First-principles data

At the HSE06 hybrid DFT level, orthorhombic Al5Ga3N8 in C222 shows a volume per atom of 8.6 A^3/atom.
According to DFT (PBEsol), hexagonal ScTl3C3 in P6_3/mmc has a volume per atom of 16.6 A^3/atom.
According to SevenNet-l3i5 (machine-learned potential), monoclinic HfZr2TiN2 in Pm has a volume per atom of 15.2 A^3/atom.
According to Stillinger-Weber (force field), rhombohedral Cd4ZnSeTe4 in R3m has a volume per atom of 31.5 A^3/atom.
According to AM05, tetragonal LaAu2Li2 in I4/mmm (-0.8% (001) biaxial strain) has a volume per atom of 20.3 A^3/atom.
According to HSE06 hybrid DFT, CaTiAs2O8 in C2/m has a volume per atom of 13.3 A^3/atom.
At the PET-OMat-S (machine-learned potential) level, monoclinic Mn4As3 in C2/m (remark: not the ground state) shows a volume per atom of 15.1 A^3/atom.
According to r2SCAN+D3(BJ)-ATM, C8H12O4 in P-1 (at 2 GPa) has a volume per atom of 7.3 A^3/atom. Experimentally, C8H12O4 (P-1) at ambient pressure has a volume of 8.83 Å³/atom (296 K, diffraction).
At the CHGNet 0.3.0 (machine-learned potential) level, monoclinic Ge3Si in P2_1/m (-1% (001) biaxial strain) shows a volume per atom of 22.7 A^3/atom.
At the r2SCAN+rVV10 level, monoclinic C6H8O2 in C2/c shows a volume per atom of 8.6 A^3/atom. In experiments on it, the volume is 9.31 Å³/atom (150 K, diffraction).
According to PET-OMAD-S (machine-learned potential), monoclinic La2Pd2Au3 in C2/m (-1.5% (010) biaxial strain) has a volume per atom of 20.9 A^3/atom.
According to r2SCAN meta-GGA, tetragonal Ti4Ag3Au5 in I4mm has a volume per atom of 17.3 A^3/atom.
According to MACE-MPA-0 (machine-learned potential), PbMoF6 in I4/m (remark: doubtful) has a volume per atom of 23.0 A^3/atom.
At the DFT (PBEsol) level, Ru3Ni in Pmm2 shows a volume per atom of 12.7 A^3/atom.
According to HSE06+D3(BJ), NbS2 in P63/mmc (-3% uniaxial strain along [11-20]) has a volume per atom of 17.3 A^3/atom.
At the BEEF-vdW level, tetragonal VAg8 in I4/mmm (spin-restricted) shows a volume per atom of 18.1 A^3/atom.
At the DFT (PBEsol) level, monoclinic Ca2Pd6Ga in C2/m shows a volume per atom of 17.6 A^3/atom.
According to r2SCAN+rVV10, orthorhombic GeTe in Pmma has a volume per atom of 34.4 A^3/atom. In experiments on GeTe (Fm-3m), the volume is 26.81 Å³/atom (diffraction).
At the rev-vdW-DF2 level, tetragonal MgAu2F12 in P-4m2 (under 1.5 GPa pressure) shows a volume per atom of 14.7 A^3/atom.
At the DFT (PBEsol) level, tetragonal CrFe5Al2 in I4/mmm (+1.2% strain applied along the [001] axis) shows a volume per atom of 11.0 A^3/atom.
At the MACE-MPA-0 (machine-learned potential) level, BaZn2Bi2 in I4/mmm shows a volume per atom of 29.1 A^3/atom.
According to DFT (PBEsol), tetragonal FePt3 in I4/mmm (-1.5% (001) biaxial strain) has a volume per atom of 14.1 A^3/atom. When unstrained FePt3 (Pm-3m) is measured, the volume is 14.42 Å³/atom (diffraction).
At the LDA+U level, rhombohedral KBiSn2O6 in R3 shows a volume per atom of 13.2 A^3/atom.
At the r2SCAN meta-GGA level, β-Zn2V2O7 in C2/m (-1.5% (001) biaxial strain) shows a volume per atom of 11.9 A^3/atom. In the lab, unstrained Zn2V2O7 (C2/m) shows a volume of 12.71 Å³/atom (diffraction).